tetragonal Sn₂OS in P4/nmm / hybrid DFT (HSE06) / calculated smallest direct gap 1.70 eV
HfTe4Cl6 in P-1 / hybrid DFT (HSE06) / calculated smallest direct gap 1.55 eV
perovskite sodium magnesium fluoride in Pnma / hybrid DFT (HSE06) / calculated smallest direct gap 9.51 eV
monoclinic Li₁₁Si₆As₅Te₂₂ in C2 / hybrid DFT (HSE06) / calculated smallest direct gap 1.27 eV
half-Heusler zirconium nickel tin in F-43m / DFT (r2SCAN) / calculated smallest direct gap 1.16 eV [measured: smallest direct gap = 1.0 eV (half-Heusler, single crystal, optical reflectivity with Kramers-Kronig analysis)]
SmMn3Sb3 in Cmcm / hybrid DFT (HSE06) (remark: 4f levels left out) / calculated smallest direct gap 0.61 eV
ilmenite-type ZnSnO3 in R-3 / hybrid DFT (HSE06) / calculated smallest direct gap 3.44 eV [measured: band gap = 3.7 eV (powder, optical absorption)]
RbLiMoO4 in Pc / hybrid DFT (HSE06) / calculated smallest direct gap 6.11 eV